## Ti-W-Cu compound Ti2WCu [P4/mmm]
r²SCAN results
formation energy: -0.05 eV/atom

## Pb3Ge2S3Se2 [R3m]
HSE06 results
density: 6.702 g/cm³
mean distance to the nearest neighbour: 2.783 Å
lattice constant a: 4.096 Å
lattice constant c: 52.23 Å
mean distance from the Ge site to its 6 nearest neighbours: 2.835 Å

## Mg-Ta-Zn compound MgTaZn2 [Fm-3m]
TPSS results
volume: 15.9 Å³/atom

## NaBiHf2O6 (sodium bismuth hafnium oxide) [Imm2], +2% uniaxial strain parallel to [001]
PBEsol results
lowest optical phonon at the zone centre (negative if imaginary): -31.08 cm⁻¹

## Pb2Cd2SeSTe2 [Pm]
r²SCAN+rVV10 results
volume: 27.6 Å³/atom

## Hg6ZnS2Se5 [R3m]
Stillinger-Weber (force field) results
shear modulus (Hill average): 21.04 GPa
Young's modulus (Hill average): 56.32 GPa
elastic constant C11: 91.74 GPa
elastic constant C12: 45.29 GPa
elastic constant C13: 40.19 GPa
elastic constant C33: 88.56 GPa

## RhAsSe [P213]
HSE06 results
calculated smallest direct gap: 1.983 eV

## CuGaSTe [I212121]
PET-MAD-S 1.6 (machine-learned potential) results
remark: without LO-TO splitting
highest zone-center phonon: 304 cm-1

## KLaSe2 (potassium lanthanum selenide) [R-3m]
HSE06 results
volume: 32.5 Å³/atom

## HfSiC2 [Pmc21], -2.4% isotropic strain within the (001) plane
PBEsol results
volume: 12.3 Å³/atom

## Pb3Hg5S6Se2 [P3m1]
r²SCAN results
volume: 30.0 Å³/atom

## Ca3WO6 [C2/m], -3% uniaxial strain along [100]
PBEsol results
volume: 12.7 Å³/atom
experimental value: unstrained Ca3WO6 (P21/c): volume = 12.91 Å³/atom (diffraction)

## CaLa2VO6 [R-3]
HSE06 results
magnetic moment: 0.10 μB/atom

## Au-Cu compound Au3Cu [Pm-3m]
r²SCAN results
lattice constant a: 4.010 Å
density: 16.85 g/cm³
mean distance to the nearest neighbour: 2.836 Å
mean distance from Au to its 12 nearest neighbours: 2.836 Å
experimental value: a = 3.965 Å (diffraction)

## PbMgSSe [C2/m]
vdW-DF2 results
formation energy: -1.03 eV/atom

## SrCuAgSiSSe3 [P1]
r²SCAN results
formation energy: -0.91 eV/atom

## ordered CuAlTe0.5Se0.5S [P1]
SOGGA results
formation energy: -0.56 eV/atom

## Mn-Ru-Bi compound MnRu2Bi [Fm-3m]
HSE06 results
bulk modulus: 186 GPa

## Ir2ZnSi (iridium zinc silicide) [P4/mmm]
HISS+SOC results
calculated band gap: 0.00 eV

## calcium molybdate [P2/c]
GAM results
mean electronic relative permittivity: 4.041
long-wavelength refractive index (mean over directions): 2.010
experimental value: CaMoO4 (powellite, tetragonal, I41/a): refractive index = 1.974 (at 589 nm)

## Ga3Al2N4P [R3m], +1% equibiaxial strain in (10-10), other strain components zero
PET-OMAD-S (machine-learned potential) results
remark: without LO-TO splitting
highest zone-center phonon: 722 cm-1

## RbCoF6 [R-3m], on the lattice of RbIrF6
PBEsol results
remark: without LO-TO splitting
highest zone-center phonon: 655 cm-1

## Sr2CaO3 (strontium calcium oxide) [P-3m1]
HSE06 results
calculated smallest direct gap: 5.042 eV

## VSnS3Se [P3m1]
rVV10 results
density: 4.385 g/cm³
mean distance to the nearest neighbour: 2.528 Å
lattice constant a: 3.584 Å
lattice constant c: 11.74 Å
mean distance from the Sn site to its 6 nearest neighbours: 2.581 Å